{"formula": "Ge4SeS3", "sg": "Cm", "xc": "vdW-DF2", "remark": "doubtful: it includes the strain energy of another functional's geometry", "energy per atom referenced to the R3m atomic arrangement [meV per atom]": 1.430}
{"formula": "MoReSSe3", "sg": "P3m1", "xc": "PBE+D3(BJ)", "mass density [g/cm^3]": 8.065, "average nearest-neighbor distance [angstrom]": 2.479, "unit-cell edge length a [angstrom]": 3.243, "lattice parameter c [angstrom]": 12.46, "average of the 6 shortest interatomic distances from the Mo site [angstrom]": 2.523}
{"formula": "PtNi3SiGe3", "sg": "Pm", "xc": "DFT (PBE)", "N(E) within ~0.2 eV of EF [states/eV per atom]": 0.312}
{"formula": "Ge3Si", "sg": "P-3m1", "case": "+1.6% uniaxial deformation along [0001]", "xc": "GFN1-xTB (tight binding)", "min. optical phonon freq. at Γ (imag. as negative) [1/cm]": 47.16}
{"formula": "C7Si5", "sg": "P3m1", "xc": "DFT-LDA", "remark": "doubtful: it includes the strain energy of another functional's geometry", "heat of formation [eV per atom]": 0.43}
{"formula": "ZrTi4Nb3N8", "sg": "R3m", "case": "under uniaxial strain of +3% in the [0001] direction, other dimensions fixed", "xc": "PET-OMAD-S (machine-learned potential)", "E_strained − E_unstrained [meV per atom]": 11.50, "uniaxial stress (tension positive) [GPa]": 11.84}
{"formula": "cubic BaSnO3", "sg": "Pm-3m", "xc": "DFT (PBE)", "average volume per atom [Å³/atom]": 14.7, "measured": "volume 13.87 Å³/atom (diffraction)"}
{"formula": "Ta2NbWCo12", "sg": "I4/mmm", "case": "-0.8% (001) biaxial strain", "xc": "PET-OMAD-S (machine-learned potential)", "E_strained − E_unstrained [meV per atom]": 1.705, "average in-plane normal stress (+ tensile, − compressive) [GPa]": -3.016}
{"formula": "Ga4O", "sg": "P-43m", "xc": "DFT (PBEsol)", "N(E) within ~0.2 eV of EF [states/eV per atom]": 0.630}
{"formula": "PbSrRu2O6", "sg": "P4mm", "xc": "r2SCAN meta-GGA", "N(E) within ~0.2 eV of EF [states/eV per atom]": 0.258, "spin polarization P close to the Fermi level [%]": -65.56, "largest local spin magnetic moment μ_spin [μ_B]": 1.172}
{"formula": "CoPtPdNi", "sg": "Pmmm", "xc": "optB86b-vdW", "average volume per atom [Å³/atom]": 13.0}
{"formula": "wurtzite MnN", "case": "+1% (0001) biaxial strain", "xc": "r2SCAN meta-GGA", "net spin moment [Bohr magnetons per atom]": 1.09}
{"formula": "HfZrS4", "case": "sheet, +0.75% biaxial strain in its plane", "xc": "DFT (PBE)", "E_strained − E_unstrained [meV per atom]": 1.315, "average in-plane stress (tensile positive) [N/m]": 0.699}
{"formula": "Ti4S3Se4Te", "sg": "P3m1", "xc": "GFN1-xTB (tight binding)", "remark": "doubtful: it relaxed to a cell whose proportions differ from the given one's by over 8%", "N(E) within ~0.4 eV of EF [states/eV per atom]": 0.923}
{"formula": "RhPtAl2", "sg": "P4/mmm", "xc": "DFT (PBEsol)", "mass density [g/cm^3]": 10.64, "average nearest-neighbor distance [angstrom]": 2.606, "unit-cell edge length a [angstrom]": 3.091, "lattice parameter c [angstrom]": 5.750, "average of the 8 shortest interatomic distances from the Rh site [angstrom]": 2.596}
{"formula": "WHfTe4", "case": "sheet, +1% biaxial strain in its plane", "xc": "MACE-MPA-0 (machine-learned potential)", "min. optical phonon freq. at Γ (imag. as negative) [1/cm]": 50.16}